First-principles data

| compound | space group | system | method | remark | result | observed |
|---|---|---|---|---|---|---|
| ordered Hf0.75Ti0.25B | Cmmm | under an applied pressure of 3 GPa | DFT-PBEsol | - | longest center-to-vertex distance in the Hf coordination polyhedron 2.418 angstrom; ΔV/V0 -1.601 % | - |
| zinc-blende Si0.5Ge0.5 | F-43m | - | DFT-PBEsol | - | Poisson's ratio (Hill) 0.220; empirical-model Hv 8.498 GPa; polycrystalline longitudinal sound velocity 6.339 km s⁻¹; vt (polycrystal) 3.800 km s⁻¹; Debye temperature from elastic constants 450.4 K | - |
| In2GaAlO6 | P-6m2 | +1% biaxial strain in the (0001) plane | GW (G0W0@PBE) | - | calculated electronic band gap 2.9 eV | - |
| wurtzite ZnO | P63mc | - | SevenNet-l3i5 (machine-learned potential) | without LO-TO splitting | highest-frequency Γ mode without LO–TO splitting 512 cm⁻¹ | highest zone-centre phonon = 551.7 cm⁻¹ (single crystal, 10 K, inelastic neutron scattering) |
| HfWTi2O8 | Pmmm | - | SCAN | doubtful | N(E) within ~0.4 eV of EF 0.338 states/eV per atom; near-EF spin polarization 54.41 % | - |
| KLaZr2O6 | I-42m | under biaxial strain of +4.5% in the (100) plane | DFT-PBEsol | - | hole eff. mass (directional harmonic avg.) 1.361 m_e; elastic strain energy 44.74 meV atom⁻¹; mean biaxial stress (tension positive) 10.93 GPa | - |
| Cu3Sn | P-6m2 | - | DFT-PBE | doubtful: it relaxed to a cell whose proportions differ from the given one's by over 8% | volume per atom 16 Å³ per atom | Cu3Sn (Cmcm): volume = 14.29 Å³/atom (293 K, diffraction) |
| Sr3Ru2SnO9 | P4/mmm | under biaxial strain of +2% in the (110) plane | DFT (LDA) | - | N(E) within ~0.4 eV of EF 0.423 states/eV per atom; near-EF spin polarization -5.52 %; maximum spin magnetic moment on a single atom 1.286 μ_B | - |
| ordered Sn0.5Si0.5O2 | C2221 | - | MACE-MPA-0 (machine-learned potential) | - | modulus of rigidity (Hill average) 19.84 GPa; Hill-averaged Young's modulus 44.29 GPa | - |
| cubic CaTiO3 | Pm-3m | - | optB88-vdW | - | modulus of rigidity (Hill average) 107.2 GPa; Hill-averaged Young's modulus 269.1 GPa; elastic modulus C11 348.7 GPa; elastic modulus C12 100.4 GPa; elastic modulus C44 97.22 GPa | CaTiO3 (Pnma): shear modulus = 105.5 GPa (polycrystal, pulse-echo ultrasonics) |
| nitratine (NaNO3) | R-3c | under biaxial strain of -0.75% in the (0001) plane | DFT-PBE | - | elastic strain energy 0.435 meV atom⁻¹; mean biaxial stress (tension positive) -0.454 GPa | - |
| kyanite (Al2SiO5) | P-1 | - | DFT (r2SCAN) | - | longest center-to-vertex distance in the Si coordination polyhedron 1.649 angstrom | - |
| Sc4C3 | R-3m | - | PET-OMat-S (machine-learned potential) | without LO-TO splitting | highest-frequency Γ mode without LO–TO splitting 585 cm⁻¹ | - |
| γ-TaNO | - | - | DFT-PBE | - | volume per atom 14 Å³ per atom | volume = 13.51 Å³/atom (diffraction) |
| ordered AlP0.5As0.5 | R3m | under biaxial strain of -1.2% in the (0001) plane | HSE06@PBE | - | calculated minimum direct band gap 2.972 eV | - |
| ordered GaP0.5Sb0.5 | P4/mmm | - | DFT (LDA) | - | N(E) within ~0.2 eV of EF 0.521 states/eV per atom; mean Fermi velocity ⟨vF⟩ 8.450 10⁵ m/s | - |
| YScN2 | P3m1 | under uniaxial strain of +3% in the [0001] direction | DFT-PBE | - | mean transverse normal strain -0.506 % | - |
| RbCu4S3 | P4/mmm | - | TPSS | - | N(E) within ~0.2 eV of EF 0.488 states/eV per atom | - |
| TiSn3S8 | - | two-dimensional structure | DFT (r2SCAN) | - | IP 6.8 eV | - |
| Ru3Ir | P-6m2 | - | DFT-PBEsol | - | formation energy from the elements 0.0 eV atom⁻¹ | - |
| Zr4PtZn | C2/m | under biaxial strain of +1% in the (001) plane | DFT-PBEsol | - | volume per atom 20 Å³ per atom | - |
| PtNiGe | P63/mmc | - | PET-OMat-S (machine-learned potential) | without LO-TO splitting | highest-frequency Γ mode without LO–TO splitting 240 cm⁻¹ | - |
| GeSiO4 | Cc | +2% biaxial strain in the (100) plane, other dimensions held | DFT-PBEsol | doubtful | hole eff. mass (directional harmonic avg.) 8.168 m_e | - |
| Ge2SiC | P3m1 | at 4 GPa | GFN1-xTB (tight binding) | - | volume per atom 18 Å³ per atom | - |
| SnHg3Se2Te2 | Pm | - | rVV10 | - | calculated electronic band gap 0.0 eV | - |
| hexagonal Mg2Ni | - | under an applied pressure of 20 GPa | EAM (force field) | doubtful: it relaxed to a cell whose proportions differ from the given one's by over 8% | volume per atom 16 Å³ per atom | Mg2Ni (P6222) at ambient pressure: volume = 17.25 Å³/atom (diffraction) |
| SiWO5 | Pm | - | DFT-PBE | - | electron effective mass m* 2.42 m_e | - |
| Li2TaNbO6 | P4/m | - | DFT-PBE | - | electron effective mass m* 0.45 m_e | - |
| ZnP4 | P21/c | - | DFT-PBEsol | without LO-TO splitting | highest-frequency Γ mode without LO–TO splitting 471 cm⁻¹ | - |
| BiSbSe3 | R3m | - | PET-OMat-S+D3(BJ) (machine-learned potential) | without LO-TO splitting | highest-frequency Γ mode without LO–TO splitting 196 cm⁻¹ | - |
| HfWN2 | P-6m2 | - | DFT-PBE | - | compression modulus 294 GPa | - |
| ordered Mo0.5W0.5O3 | P4/mmm | under biaxial strain of +1.5% in the (001) plane | PET-OMat-S (machine-learned potential) | - | elastic strain energy 11.16 meV atom⁻¹; mean biaxial stress (tension positive) 8.131 GPa | - |